Simulation summary

[HSE] 2H-tin disulfide [P-3m1], uniaxially strained by +1% along [1-100]: computed energy gap = 1.86 eV; vs experiment: unstrained SnS2 (P-3m1): band gap 2.29 eV (300 K, piezoreflectance)
[LDA] AuIn2Sb2 [P-1], (001) biaxial strain, ε = +1.5%: computed energy gap = 0.00 eV